Ni$_2$GeO$_4$ (nickel germanate) (Fd-3m, #227), (100) slab | r2SCAN+U (remark: may be polar) | surface energy σ: 1.70 J/m2
Zn$_2$Si$_2$AsP$_3$ (C2, #5) | r2SCAN+rVV10 | shear modulus G: 57 GPa | Young's modulus (Y): 141 GPa
L10 MnPd (P4/mmm), (101) surface | r²SCAN | vacuum work function: 4.67 eV
α-B2O3 (P3121) | r²SCAN | volume: 9.2 Å³/atom; vs lab value: volume = 9.05 Å³/atom (diffraction)
Nb$_2$Se$_2$S (P2$_1$/m, #11) | r²SCAN | volume: 19.6 Å³/atom
Ca3MgMnO6 (R-3c) | the RPA on the spins' coupling (on r2SCAN+U's orbitals) | FM stabilisation energy in the random-phase approximation (RPA): -6 meV per magnetic atom
Cs$_2$S$_3$ (dicesium trisulfide) (Cmc2$_1$, #36), (001) slab | r²SCAN | surface energy σ: 0.16 J/m2
RaF$_2$ (radium fluoride) (Fm-3m, #225), (110) slab | r2SCAN+rVV10 | surface energy σ: 0.51 J/m2